Calculations on Zr₄CN₃ in No. 123 with PW91 yield a heat of formation of -1.80 eV per atom. Calculations on TaSiC₂ in No. 160 with DFT-PBEsol yield a lattice parameter a of 3.188 angstrom, a c of 16.56 angstrom, a D_calc of 7.966 g cm⁻³ and an average distance from each atom to its closest neighbor of 1.955 angstrom. With DFT-PBEsol, we obtain for Nb₃MoN₄ in No. 187 a volume of 10.3 Å3/atom. Calculations on L12 hafnium trialuminide with PET-OMAD-S (machine-learned potential) yield a volume of 16.7 Å3/atom. With HSE06@PBE, we obtain for SrMg₂Sb₂ in No. 164 ((0001) in-plane biaxial strain of +2%) a calculated minimum direct energy gap of 1.756 eV. Calculations on B1 caesium chloride with DFT-PBE yield a compression modulus of 14 GPa. In experiments on CsCl (phase not stated), the bulk modulus is 18.2 GPa (298 K, adiabatic, from single-crystal elastic constants, ultrasonic). Calculations on tetragonal silicon(IV) sulfide ((001) in-plane biaxial strain of -3%) with PBEsol on HSE06 bands with spin–orbit coupling yield a mean mobility of electrons over crystal directions at 300 K of 151.7 cm2/V·s, a μn (∥ strain plane, avg., 300 K) of 146.3 cm2/V·s, a μe at 300 K (⊥ strained plane) of 162.5 cm2/V·s, a p-type carrier mobility at 300 K (orientational average) of 23.29 cm2/V·s, a 300 K average hole mobility in the plane of the applied strain of 24.19 cm2/V·s and a μp normal to the strained plane at 300 K of 21.50 cm2/V·s. With SevenNet-0 (machine-learned potential), we obtain for rock-salt HfN in Fm-3m (at 1.5 GPa) a volume of 11.6 Å3/atom. Measurements on HfN (Fm-3m) at ambient pressure find a volume of 11.53 Å³/atom (diffraction).